Calculated properties

Calculations on a two-dimensional crystal of silver tetrachloroaluminate (AgAlCl₄) [C2/m] (3L) with rev-vdW-DF2 yield a VBM depth below vacuum of 6.65 eV.
Calculations on a two-dimensional crystal of diantimony tritelluride (Sb₂Te₃) [Pnma] (thickness 1 layer) with PBE+D3(BJ) yield a VBM depth below vacuum of 4.79 eV.
With DFT (PBEsol), we obtain for the (001) surface of SrLaI4 [C2/c] (12.4 Å film) a VBM depth below vacuum of 2.69 eV.
With LAK, we obtain for ordered HgS₀.₅Se₀.₅(11-20) surface [P3m1] (8.5 Å thin film) a VBM depth below vacuum of 5.82 eV.
With HSE06@PBE, we obtain for the (010) surface of In4P3As [Cm] (4.2 Å film) a VBM depth below vacuum of 5.92 eV.
With HSEsol, we obtain for a two-dimensional crystal of SSeSn a VBM depth below vacuum of 6.70 eV.
With LDA+U, we obtain for cuprite red copper oxide(111) surface (7.3 Å thin film) a VBM depth below vacuum of 5.48 eV. Measurements on it find an ionisation energy of 5.78 eV ((111) face, 90 K, 6 eV laser photoemission).
With HSE06@PBE, we obtain for ordered Hf₀.₅Zr₀.₅O₂(110) surface [I4₁/a] (5.3 Å thin film) a VBM depth below vacuum of 6.21 eV.
With DFT (r2SCAN), we obtain for a (0001)-oriented surface of elemental tin (Sn) [P6₃/mmc] (H-terminated 15.1 Å slab) a VBM depth below vacuum of 4.59 eV.
With WC, we obtain for a (010)-oriented slab of gallium sesquiselenide (Ga₂Se₃) (thickness: approx. 12 Å) a VBM depth below vacuum of 5.24 eV.
Calculations on a (110)-oriented surface of tin(II) tungstate (SnWO₄) [I4₁md] (9.5 Å thin film) with DFT (r2SCAN) (remark: doubtful: the cells may differ in a second way, such as a distortion that only some of them made, so their differences needn't come from the stated change) yield a VBM depth below vacuum of 6.30 eV.
Calculations on wurtzite zinc monoselenide(10-10) surface (14.0 Å thin film) with DFT (PBE) yield a VBM depth below vacuum of 5.68 eV. In experiments on ZnSe (F-43m), the ionisation energy is 6.82 eV (vacuum-cleaved surface).
Calculations on ordered Mg₀.₅Zn₀.₅O(11-20) surface [P3m1] (9.8 Å thin film) with PBEsol+U yield a VBM depth below vacuum of 5.96 eV.
Calculations on a two-dimensional crystal of ordered W₀.₅Mo₀.₅Te₂ [C2/m] (thickness 1 layer) with rev-vdW-DF2 yield a VBM depth below vacuum of 5.04 eV.
With DFT (PBE), we obtain for a (010)-oriented surface of lithium selenoindate (LiInSe₂) [Pna2₁] (4.3 Å thin film) a VBM depth below vacuum of 6.15 eV.
With HSE06@PBE, we obtain for a two-dimensional crystal of ordered W₀.₅Mo₀.₅O₃ [Pmc2₁] (thickness 1 layer) (remark: doubtful) a VBM depth below vacuum of 9.93 eV.
With DFT (PBEsol), we obtain for ordered Sn₀.₅Ge₀.₅(0001) surface [R-3m] (H-terminated 7.1 Å slab) a VBM depth below vacuum of 4.59 eV.
Calculations on a two-dimensional crystal of epsilon-indium(II) selenide [P-6m2] (thickness 1 layer) with PBE+D3(BJ) yield a VBM depth below vacuum of 5.99 eV.
With DFT (PBEsol), we obtain for a (001)-oriented surface of hafnium germanate (HfGeO₄) [I4₁/a] (10.6 Å thin film) a VBM depth below vacuum of 7.57 eV.
With DFT (r2SCAN), we obtain for a substitutional In impurity at the Ga site (In(Ga)) in a sheet of nickel thiogallate (NiGa₂S₄) (substitution level 1/8) (remark: not the ground state) a VBM depth below vacuum of 5.00 eV.
Calculations on alpha-anhydrous cadmium sulfate(100) surface (6.6 Å thin film) with r2SCAN+D4 yield a VBM depth below vacuum of 7.99 eV.
Calculations on Si substituting for Sb (3-fold site) in a sheet of Bi2Sb2SeTe2S3 (25% Si) with PBEsol+D3 yield a VBM depth below vacuum of 4.90 eV.
With rVV10, we obtain for a two-dimensional crystal of tungsten(IV) sulfide (WS₂) [P6₃/mmc] (thickness 1 layer) a VBM depth below vacuum of 5.82 eV. Experimentally, WS2 (R3m) has an ionisation energy of 5.74 eV (film, 1 layer).
Calculations on a sheet of Sn3Se2S4 [P-1] (1 layer) with PBE+D3(BJ) yield a VBM depth below vacuum of 6.44 eV.